## SnSi<sub>6</sub>C<sub>7</sub> (R3m), +3% biaxial strain in the (0001) plane, other dimensions held
GFN1-xTB (tight binding) results
calculated band gap: 2.08 eV

## TiSnSe (P3m1), on the lattice of TiSnS
GGA-PBEsol results
mean distance to the nearest neighbour: 2.597 Å
mean distance from the Se site to its 3 nearest neighbours: 2.468 Å

## Mg<sub>3</sub>ZnO<sub>4</sub> (Pmm2), +1.5% biaxial strain in the (010) plane
GGA-PBEsol results
static dielectric constant: 8.4

## In<sub>2</sub>GaAlS<sub>6</sub> (P-6m2)
PET-MAD-S 1.6+D3(BJ) (machine-learned potential) results
volume: 20.6 Å³/atom

## SrPbSiGeO<sub>6</sub> (Pmmm), +1.5% biaxial strain in the (001) plane
PET-OMAD-S (machine-learned potential) results
energy relative to the unstrained cell: 6.370 meV/atom
mean in-plane stress, positive in tension: 6.245 GPa

## BiSb (R3m)
LDA results
elastic constant C44: 27.15 GPa

## Ag<sub>2</sub>CuSn (Pmm2)
LDA results
remark: without LO-TO splitting
highest zone-center phonon frequency: 200 cm-1

## MoWO<sub>6</sub> (P4mm), +2.25% biaxial strain in the (001) plane, other dimensions held
WC results
remark: doubtful: the gap is so narrow that the bands may be crossed or inverted
calculated smallest direct gap: 0.140 eV

## TiO2 (P42/nmc)
r²SCAN results
volume: 9.8 Å³/atom
lab value: TiO2 (P42/mnm): volume 10.41 Å³/atom (diffraction)

## In<sub>4</sub>Ga<sub>2</sub>P<sub>3</sub>Sb<sub>3</sub> (P3m1)
GGA-PBE results
volume: 29.9 Å³/atom

## Hf<sub>5</sub>S<sub>6</sub>Se<sub>4</sub> (Cm), -3% biaxial strain in the (001) plane, other dimensions held
rev-vdW-DF2 results
remark: doubtful: the gap is so narrow that the bands may be inverted
mean electron effective mass: 0.38 m_e

## WTiSe<sub>3</sub>Te, 2D slab
GGA-PBEsol results
remark: doubtful
work function: 5.50 eV

## WMoSSe<sub>3</sub> (P3m1), -3% biaxial strain in the (0001) plane
PBE+D3(BJ) results
strain normal to the (0001) plane: 1.187 %

## B1 potassium chloride
GGA-PBE results
volume: 32.5 Å³/atom
lab value: volume 31.15 Å³/atom (diffraction)

## HfWN<sub>2</sub> (P3m1)
LAK results
remark: doubtful: it includes the strain energy of another functional's geometry
formation energy: -0.65 eV/atom

## NbPtS<sub>2</sub>Se<sub>2</sub> (P2/m)
PBE+D3(BJ) results
formation energy: -0.55 eV/atom

## Ce<sub>2</sub>SrPbO<sub>6</sub> (R3), -3% biaxial strain in the (11-20) plane, other dimensions held
GGA-PBEsol results
mean distance to the nearest neighbour: 2.242 Å
shortest distance from Ce to its first shell of neighbours: 2.172 Å
longest distance from Ce to its first shell of neighbours: 2.253 Å

## A15 V3Ga (Pm-3n), +1.8% shear strain between [001] and [110]
GGA-PBE results
net magnetic moment: 0.18 μB/atom

## GeSiC2 (R3m), at 1.5 GPa
PET-OMAD-S+D3(BJ) (machine-learned potential) results
volume: 11.4 Å³/atom

## Ti<sub>2</sub>NiSi<sub>6</sub> (Immm)
GGA-PBEsol results
formation energy: -0.35 eV/atom

## W<sub>4</sub>Mo<sub>3</sub> (Fmm2), -1.5% biaxial strain in the (001) plane
GGA-PBEsol results
lattice constant a: 3.098 Å
lattice constant b: 4.384 Å
lattice constant c: 31.56 Å
density: 15.86 g/cm³
mean distance to the nearest neighbour: 2.684 Å
shortest distance from Mo to its first shell of neighbours: 2.684 Å

## Ni<sub>2</sub>Pt<sub>2</sub>GeSi<sub>3</sub> (Pm), at 2.5 GPa
GGA-PBEsol results
longest distance from Ni to its first shell of neighbours: 2.905 Å
change in volume: -1.320 %

## Sb<sub>4</sub>Bi<sub>3</sub>Br<sub>3</sub> (C2/m), at 1 GPa
GGA-PBE results
lattice constant a: 23.05 Å
lattice constant b: 4.008 Å
lattice constant c: 7.215 Å
density: 6.869 g/cm³
mean distance to the nearest neighbour: 3.017 Å
shortest distance from Bi to its first shell of neighbours: 2.959 Å

## B1-molybdenum mononitride
WC results
density of states within about 0.2 eV of the Fermi level: 0.812 states/eV per atom